Simulation summary

Calculations on IrCoAl$_2$ (space group P4/mmm) (+2.4% uniaxial strain along [100]) with CHGNet 0.3.0 (machine-learned potential) yield a strain energy E$_s$ of 2.337 meV per atom and a longitudinal stress in uniaxial tension (+) or compression (−) of 2.327 GPa.

With DFT-r2SCAN, we obtain for β-quartz SiO$_2$ (remark: doubtful) a m$_h$* (harmonic average over directions) of 2.655 mₑ.

Calculations on CuCrS$_2$ (space group R$\bar{3}$m) with PET-OMat-S (machine-learned potential) yield a formation energy per atom of -0.50 eV atom⁻¹.

In experiments on Ag2Se (P212121), the volume is 19.86 Å³/atom (290 K, diffraction). Calculations on Ag2Se (space group Cmce) with SevenNet-0 (machine-learned potential) yield an atomic volume of 21.4 A^3/atom.

Calculations on Cd4SSeTe2 (space group Pm) (+1.2% biaxial strain in the (001) plane) with Stillinger-Weber (force field) yield a strain energy E$_s$ of 2.450 meV per atom and a mean in-plane stress (negative in compression) of 1.082 GPa.

With MACE-MPA-0 (machine-learned potential), we obtain for InAg$_3$O$_2$ (space group Cmme) an atomic volume of 19.4 A^3/atom.

Experimentally, unstrained HfN (NaCl type, Fm-3m) has a Young's modulus of 464 GPa. Experimentally, unstrained HfN (cubic, Fm-3m) has a shear modulus of 202 GPa and a Poisson's ratio of 0.25. Calculations on HfN (space group Fm-3m) (on the lattice of TiN) with PET-OMat-S (machine-learned potential) yield a Voigt–Reuss–Hill shear modulus of 193.8 GPa, a Young's modulus (Voigt–Reuss–Hill average) of 525.6 GPa, an elastic modulus C$_{11}$ of 1295 GPa, an elastic modulus C$_{12}$ of 266.8 GPa, an elastic modulus C$_{44}$ of 86.75 GPa and a Poisson's ratio (Voigt–Reuss–Hill average) of 0.356.

Calculations on Ga6N3P2As (space group P3m1) with TPSS (remark: doubtful: it includes the strain energy of another functional's geometry) yield a formation energy per atom of -0.17 eV atom⁻¹.

Calculations on Ga$_7$PAs$_6$ (space group R3) with PBE0 yield a calculated E$_{gap}$ of 2.28 eV.

Calculations on HgZnTe2 (space group P3m1) with Stillinger-Weber (force field) (remark: without LO-TO splitting) yield a highest-frequency Γ mode without LO–TO splitting of 266 cm-1.

Calculations on Al6P5As (space group P3m1) (+2% biaxial strain in the (0001) plane) with DFT-PBEsol yield a total (electronic + ionic) dielectric constant of 10.9.

With DFT-PBEsol, we obtain for K$_2$Sr$_3$La$_2$O$_7$ (space group Immm) (+2.4% uniaxial strain along [100]) a d$_{max}$ from O to its first coordination shell of 2.878 Å and an average strain perpendicular to the loading direction of -0.639 %.

Measurements on unstrained CoPd (Fm-3m) find a saturation moment per atom of 1.16 μB (extrapolated to 0 K and infinite field, magnetic induction). With DFT-PBE, we obtain for CoPd (space group R$\bar{3}$m) (+2% uniaxial strain along [0001]) a net magnetization of 1.09 μ_B/atom.

With DFT-PBEsol, we obtain for Co$_6$GeSi$_5$ (space group Pmm2) an atomic volume of 11.1 A^3/atom.

With HSE06@PBE, we obtain for ordered SnSe$_{1.25}$S$_{0.75}$ (space group Cm) (+1% uniaxial strain along [100]) a calculated E$_{gap}$ of 1.01 eV.

With DFT-PBEsol, we obtain for Al2GaInSb4 (space group Cm) an electron band mass of 0.05 mₑ.

Experimentally, C (Fd-3m) has a static permittivity of 5.7 (diamond, dc). Calculations on cubic diamond (C) with DFT-r2SCAN yield a total (electronic + ionic) dielectric constant of 5.8.

Calculations on RbCdBr$_3$ (space group Pm$\bar{3}$m) with DFT-r2SCAN yield an electron band mass of 0.19 mₑ.

With DFT (LDA), we obtain for W3NbSe5Te3 (space group P3m1) (remark: doubtful: it includes the strain energy of another functional's geometry) a formation energy per atom of -0.45 eV atom⁻¹.

Measurements on Au (Fm-3m) find a volume of 16.96 Å³/atom (diffraction). Calculations on fcc Au with DFT-PBEsol yield an atomic volume of 17.0 A^3/atom.

With DFT-PBEsol, we obtain for B2 NiAl (remark: doubtful: it includes the strain energy of another functional's geometry) a total-energy difference E − E_P213 of -35.29 meV per atom.

Calculations on In2AlP2As (space group P3m1) (at 6 GPa) with GFN1-xTB (tight binding) yield an atomic volume of 22.9 A^3/atom.

With EAM (force field), we obtain for B2 W$_{0.5}$Mo$_{0.5}$ a Voigt–Reuss–Hill shear modulus of 137.4 GPa, a Young's modulus (Voigt–Reuss–Hill average) of 356.9 GPa, a total-energy difference E − E_Cmme of 15.90 meV per atom, a Poisson's ratio (Voigt–Reuss–Hill average) of 0.299, a longitudinal acoustic velocity (polycrystalline average) of 5.723 km s⁻¹ and a transverse wave speed c$_T$ in a polycrystalline solid of 3.067 km s⁻¹.

Calculations on FeCo$_2$Pd$_2$ (space group I4/mmm) with DFT-PBEsol yield a net magnetization of 1.39 μ_B/atom.